Benchmark for PbSO3 (Pnma)

### Density
| source | value | notes |
|---|---|---|
| lab | 6.468 g/cm³ | - |
| r2SCAN+rVV10 | 6.57 g/cm³ | calculated |
| DFT-PBEsol | 6.537 g/cm³ | calculated |
| DFT-r2SCAN | 6.43 g/cm³ | calculated |

### Formation energy
| source | value | notes |
|---|---|---|
| lab | -657 kJ/mol, or -1.36 eV/atom | formation enthalpy, 298.15 K |
| SevenNet-l3i5 (machine-learned potential) | -1.302 eV/atom | calculated |
| r2SCAN+rVV10 | -1.447 eV/atom | calculated |
| DFT-PBEsol | -1.377 eV/atom | calculated |
| DFT-r2SCAN | -1.397 eV/atom | calculated |

### Highest zone-center phonon (calculated without LO-TO splitting)
| source | value | notes |
|---|---|---|
| lab | 965 cm⁻¹ | powder, infrared absorption in Nujol mull |
| DFT-r2SCAN | 969 cm⁻¹ | calculated |